Calculated properties

At the optB86b-vdW level, rhombohedral Zr2FePd3 [R-3m] shows a calculated band gap of 0.00 eV.
When unstrained CdO (Fm-3m) is measured, the optical gap is 2.5 eV (direct). According to LDA, zinc-blende CdO (biaxial ε∥ = +0.75%, (001) plane) has a calculated band gap of 0.00 eV.
At the r²SCAN level, tetragonal Mn6RuPdN2 [P4/mmm] (biaxial ε∥ = +1.5%, (001) plane) shows a calculated band gap of 0.00 eV.
Experiment gives BaZr0.5Sn0.5O3 (alloy, Pm-3m) at ambient pressure a band gap of 4.2 eV (UV-vis diffuse reflectance at room temperature). According to r²SCAN, Ba2ZrSnO6 [P4/mmm] (at 8 GPa) has a calculated band gap of 3.54 eV.
According to revTPSS, orthorhombic Ba2Ta2O7 [Imma] (biaxial ε∥ = +2.25%, (010) plane) has a calculated band gap of 3.06 eV.
According to HSE06@PBE, rhombohedral SrAl2HfO6 [R32] has a calculated band gap of 5.49 eV.
According to LDA, GeSi3O8 [C2/m] (-1.5% biaxial strain in the (100) plane) has a calculated band gap of 3.99 eV.
According to LDA, Ir2CoNi5Si8 [Pm] has a calculated band gap of 0.00 eV.